Computed values

According to GGA-PBEsol, NiAs-type MnO (P63/mmc) has a maximum atom-resolved spin moment of 4.192 μB. Experimentally, MnO (Fm-3m) has an ordered moment of 5 μB (for Mn, neutron diffraction).
According to GGA-PBEsol, kappa-phase Hf9W4S (+2% (0001) biaxial strain) has a mean density of states in a window of roughly ±0.4 eV centred on EF of 0.835 states/eV per atom, an elastic strain energy of 10.85 meV per atom and an average in-plane stress (σxx + σyy)/2 (tensile > 0) of 4.524 GPa.
According to PET-OMAD-S (machine-learned potential), ordered Ba0.5Sr0.5HfO3 (P4/mmm, #123) has a cell volume per atom of 14 Å3/atom.
According to GFN1-xTB (tight binding), ordered Sn0.2Si0.8C (P3m1, #156) (-0.75% (0001) biaxial strain) has a CBM effective mass of 0.59 m_e.
At the GGA-PBEsol level, NaH2AlCO5 (Imma, #74) (under uniaxial strain of +1% in the [001] direction) shows an elastic strain energy of 0.181 meV per atom and a tension-positive uniaxial stress of 0.703 GPa.
According to GLLB-SC, GeSi2O6 (C222, #21) (remark: doubtful) has a reciprocal of the direction-averaged inverse hole effective mass of 3.244 m_e.
According to GGA-PBE, TiVO4 (Imm2, #44) has an E_f of -2.7 eV/atom.
At the GW (G0W0@PBE) level, ordered Sn0.5Ge0.5Se (Pmn21, #31) shows a calculated Eg of 0.7 eV.
According to HSE, La3NbO7 (Cmcm, #63) (+1% (001) biaxial strain) has a calculated minimum direct band gap of 4.434 eV.
At the GGA-PBE level, Ti3Al5 (Pmmm, #47) (uniaxial strain ∥ [100]: +2%, transverse dimensions constant) shows a mean density of states in a window of roughly ±0.2 eV centred on EF of 0.603 states/eV per atom.
According to DFT-LDA, SbAs (R3m) (+4.5% shear strain between [11-20] and [0001]) has a mean density of states in a window of roughly ±0.2 eV centred on EF of 0.084 states/eV per atom, an elastic strain energy of 7.586 meV per atom and a shear stress τ of 2.083 GPa.
According to RPBE, Ti3VSi4 (Pmmm, #47) has a mean density of states in a window of roughly ±0.2 eV centred on EF of 0.647 states/eV per atom.
At the PBE+D3(BJ) level, ordered MoS0.25Se1.75 (P3m1, #156) shows a reciprocal of the direction-averaged inverse hole effective mass of 1.071 m_e.
According to r²SCAN, VMoGeSi3 (Amm2) has an E_f of -0.3 eV/atom.
According to HSE, rhombohedral BaTiO3 (R3m) has a calculated minimum direct band gap of 4.150 eV. Experimentally, BaTiO3 (tetragonal, P4mm) has a smallest direct gap of 3.13 eV (single crystal, 298 K, from k^2 extrapolation, optical absorption edge).
According to GGA-PBE, Ca6GaN5 (P63/mcm) (on the lattice of Sr6GaN5) has an elastic stiffness coefficient c33 of 109.3 GPa, an elastic stiffness coefficient c44 of 0.49 GPa and a νH of 0.294.
According to GGA-PBE, ordered Al0.75In0.25N (C2/m, #12) (remark: without LO-TO splitting) has a maximum zone-center phonon frequency (no LO-TO splitting) of 698 cm-1.
According to r²SCAN, La3GdPt4Bi4 (P-43m) (+0.75% uniaxial strain along [001]) has a maximum atom-resolved spin moment of 6.827 μB.
According to r²SCAN, rock-salt GeSe (Fm-3m) has a B0 of 63 GPa. In the lab, GeSe (Pnma) shows a bulk modulus of 37.9 GPa.
At the r2SCAN+D3(BJ) level, beta-InI3 (-1.5% (001) biaxial strain) shows an elastic strain energy of 0.855 meV per atom and an average in-plane stress (σxx + σyy)/2 (tensile > 0) of -0.202 GPa.
At the GGA-PBE level, Ta3CoPt2Al3 (P-62c, #190) shows a magnetic moment per atom of 0.0 μB/atom.
According to rev-vdW-DF2, HgB2CGe (Pmn21, #31) has a cell volume per atom of 15 Å3/atom.
According to GGA-PBE, cubic CsSnBr3 (under uniaxial strain of -2% in the [110] direction) (remark: without LO-TO splitting) has a maximum zone-center phonon frequency (no LO-TO splitting) of 43 cm-1.
According to DFT-LDA, ScInBi2O6 (R3, #146) has a CBM effective mass of 0.77 m_e.
According to GGA-PBEsol, rutile GeO2 (+2.25% shear deformation between [100] and [001]) has a wavenumber of the lowest-lying optical phonon at the Brillouin zone centre (negative if imaginary) of 150.2 cm-1, a mean high-frequency relative permittivity of 4.401 and a directionally averaged long-wavelength refractive index of 2.098. When unstrained GeO2 (P42/mnm) is measured, the electronic permittivity is 4.1 (in the basal plane). When unstrained GeO2 (tetragonal, rutile, P42/mnm) is measured, the refractive index is 2.05.
At the TPSS level, ordered Mg3Sb1.5As0.5 (R-3m, #166) (at a pressure of 1 GPa) shows a calculated Eg of 0.3 eV.
According to DFT-LDA, MgNi2Sn (Fm-3m, #225) has an elastic stiffness coefficient c44 of 97.63 GPa, a νH of 0.321, a polycrystalline longitudinal sound velocity of 5.340 km/s, a polycrystalline shear wave velocity of 2.743 km/s and a Debye temperature from elastic wave velocities of 381.9 K.
At the GGA-PBEsol level, ordered Sn0.5Si0.5O2 (P2, #3) (-1% (001) biaxial strain) shows a cell volume per atom of 15 Å3/atom.
According to GW (G0W0@PBE), layered LiCoO2 (R-3m, #166) has a calculated minimum direct band gap of 2.091 eV.
At the PET-MAD-S 1.6 (machine-learned potential) level, MoCoB (Pnma, #62) (-0.5% (010) biaxial strain) shows a cell volume per atom of 10 Å3/atom. When unstrained MoCoB (Pnma) is measured, the volume is 10.39 Å³/atom (diffraction).
At the r2SCAN+SOC level, a sheet of InGaS2 (on the lattice of InGaSe2) (remark: doubtful) shows an E_vac − E_CBM of 4.8 eV.
At the GGA-PBEsol level, TaWN2 (P3m1, #156) (-0.8% (0001) biaxial strain) shows a mean density of states in a window of roughly ±0.2 eV centred on EF of 0.624 states/eV per atom, an elastic strain energy of 1.568 meV per atom and an average in-plane stress (σxx + σyy)/2 (tensile > 0) of -2.511 GPa.